First-principles data

HfTi3Si2C6 in No. 156 by MACE-MPA-0 (machine-learned potential) -> V/N 12.7 Å3/atom
chromium disilicide in No. 70, biaxial ε_∥ = +3%, (001) plane by hybrid DFT (HSE06) -> V/N 11.8 Å3/atom [experimental value: unstrained CrSi2 (P6422): volume 12.02 Å³/atom (diffraction)]
Sr2YAgS4 in No. 10 by optB88-vdW -> V/N 24.4 Å3/atom
TiSi3C4 in No. 160 by vdW-DF-cx -> V/N 11.2 Å3/atom
BaIr2Ni in R-3m by DFT-PBEsol -> V/N 22.5 Å3/atom
GaAlPSb in I212121 by DFT (r2SCAN) -> V/N 24.5 Å3/atom
K2Ag2SeTe in No. 187 by HISS -> V/N 30.1 Å3/atom
YScTi in No. 107 by SevenNet-l3i5 (machine-learned potential) -> V/N 24.0 Å3/atom
Bi2Sb2SSeTe4 in No. 8 by optPBE-vdW -> V/N 32.8 Å3/atom
MoTaW4 in No. 65 by DFT-PBEsol -> V/N 15.9 Å3/atom
CdO in P63/mmc by HSE12s -> V/N 15.3 Å3/atom [experimental value: CdO (Fm-3m): volume 12.94 Å³/atom (diffraction)]
1T-TaSe2 in P-3m1 by HSE06+D3(BJ) -> V/N 20.2 Å3/atom [experimental value: TaSe2 (P63/mmc): volume 21.58 Å³/atom (diffraction)]
AgAuPbO2 in No. 15 by BEEF-vdW -> V/N 19.4 Å3/atom
SbRh3 in No. 221 by hybrid DFT (HSE06) -> V/N 14.9 Å3/atom
TaIrRhZn in No. 119 by OFR2 -> V/N 14.5 Å3/atom
V2Ga in No. 139 by HSEsol -> V/N 13.3 Å3/atom
TiNb2N3 in No. 186 by DFT-PBEsol -> V/N 12.5 Å3/atom
Fr2MnI2Cl4 in I4/mmm, +0.5% biaxial strain in the (001) plane by HSEsol -> V/N 33.3 Å3/atom
Sn2Bi2Te5 in No. 8 by DFT (LDA) -> V/N 33.1 Å3/atom
Nb3TiCN3 in No. 99 by DFT-PBEsol -> V/N 10.4 Å3/atom
BaMgPt2Al in I-4m2 by DFT (r2SCAN) -> V/N 21.7 Å3/atom
Ta2Mo3 in No. 166 by DFT (r2SCAN) -> V/N 16.5 Å3/atom
ScRuNiSn in F-43m by WC -> V/N 15.5 Å3/atom
MgCd2S3 in No. 156, biaxial ε_∥ = -2%, (0001) plane by DFT (LDA) -> V/N 22.8 Å3/atom